compound & space group & case & functional & remark & result & experimental value \\
\hline
PaOTe & P4/nmm & - & r2SCAN meta-GGA & - & net magnetic moment μ 0.33 μB/atom & - \\
HfPt2 & I4/mmm & - & r2SCAN meta-GGA & - & E$_{form}$ -1.13 eV/atom & - \\
WOsB4 & P-6m2 & (11-20) surface & r2SCAN meta-GGA & - & vacuum work function 4.86 eV & - \\
Na$_{2}$ZnF$_{4}$ & Pbca & - & HSE06 hybrid DFT & - & calculated band-gap energy 6.81 eV & - \\
SrHfO3 & Pnma & - & HSE06 hybrid DFT & - & calculated band-gap energy 5.85 eV & SrHfO3 (Pnma): band gap 6.1 eV (film, spectroscopic ellipsometry) \\
(010)-oriented K$_{2}$BeO$_{2}$ surface & P2$_{1}$/c & - & r2SCAN+rVV10 & - & surface energy 0.37 J/m2 & - \\
BaCuN & I4/mmm & - & r2SCAN+rVV10 & - & volume 20.2 Å3/atom & BaCuN (C2/c): volume 20.67 Å³/atom (diffraction) \\
crystalline silicon after incorporation of 1 B, 1 O and 1 H and removal of 2 Si (structure no. 016681) & - & - & our DFT code (PBEsol) & - & ΔE vs. initial structure -0.19 eV & - \\
MgHf$_{2}$ZrN$_{4}$ & I4/mmm & - & r2SCAN meta-GGA & - & calculated density 9.63 g/cm3; energy above the lowest-energy combination of other phases 19 meV/atom; cohesive energy per atom 6.72 eV/atom; DOS at the Fermi level 0.21 per eV per atom & - \\
boron-doped silicon with a dopant concentration of 10^19.8 cm⁻³, grown at 1000 °C under a hydrogen partial pressure of 10^−2 bar and subsequently annealed at 375 °C & - & - & HSE (25% exact exchange in Si, 33% in Ge) defect energies with mass action & - & log₁₀ of the hole density in cm⁻³ 19.80; dopant supersaturation 0.255 eV & - \\
threefold-coordinated oxygen vacancy adjacent to Ta and Al in polar HfO$_{2}$ at Δμ(O) = −4 eV & - & - & HSE06 hybrid DFT & - & thermal depth of the first trapped electron 2.44 eV; vertical excitation energy of the first trapped electron to the conduction band edge 3.58 eV; effective electron correlation energy U 0.536 eV; BE 0.776 eV & - \\
orthorhombic B₂Co₂DyRu & Cmmm & - & r2SCAN meta-GGA & 4f moments left out & maximum local magnetic moment 0.77 μB; μ$_{0M}$ 0.00 T; abs(P(E$_{F}$)) 0.0 %; min(E$_{non}$-FM) − E$_{FM}$ -15 meV per magnetic atom & - \\
+1.5%-strained H$_{3}$C–Si(NH)–Si–H dimer configuration & - & - & Quantum ESPRESSO (PBE, equivalent core) & - & core-level shift (CLS) of N 1s -1.17 eV; left-atom Si 2p core level shift 0.50 eV; 2p core-level shift (CLS) of the right-hand silicon atom 0.03 eV & - \\
dihafnium sulfide (Hf$_{2}$S) & P6$_{3}$/mmc & - & r2SCAN meta-GGA & - & E$_{form}$ -1.17 eV/atom & - \\
(221)-oriented CaAc$_{3}$ surface & Pm$\bar{3}$m & - & DFT (PBE) & - & surface energy 0.67 J/m2 & - \\
Sc4Ni2ZnSn & I4/mcm & - & r2SCAN meta-GGA & - & E$_{form}$ -0.51 eV/atom & - \\
LiAgI$_{2}$ & I4$_{1}$/amd & - & r2SCAN+rVV10 & - & calculated density 5.55 g/cm3; energy above the lowest-energy combination of other phases 18 meV/atom; cohesive energy per atom 2.71 eV/atom & - \\
(103)-oriented ThCr2Si2-type SrPd$_{2}$Sb$_{2}$ surface & I4/mmm & - & r2SCAN+rVV10 & - & vacuum work function 3.93 eV & - \\
Tb$_{3}$Ni$_{4}$Cd$_{2}$ & Immm & - & r2SCAN meta-GGA & - & volume 19.2 Å3/atom & - \\
potassium hexafluoronickelate(IV) (K$_{2}$NiF$_{6}$) & Fm$\bar{3}$m & - & r2SCAN+U & - & volume 14.4 Å3/atom & - \\
RbBiCo$_{2}$O$_{6}$ & R$\bar{3}$ & - & r2SCAN meta-GGA & - & calculated density 5.37 g/cm3; energy above the lowest-energy combination of other phases 29 meV/atom; cohesive energy per atom 4.27 eV/atom & - \\
strontium hydrogen selenite (Sr(HSeO$_{3}$)$_{2}$) & P$\bar{1}$ & - & DD-r2SCANH with spin-orbit coupling & - & DD-r²SCANH direct–fundamental gap difference E$_{g}$,dir − E$_{g}$ 0.09 eV & - \\
BaMgZnCl6 & Pc & - & r2SCAN+rVV10 & - & E$_{form}$ -2.18 eV/atom & - \\
(10$\bar{1}$3)-oriented AcPtSi surface & P6$_{3}$/mmc & - & r2SCAN meta-GGA & - & surface energy 1.16 J/m2 & - \\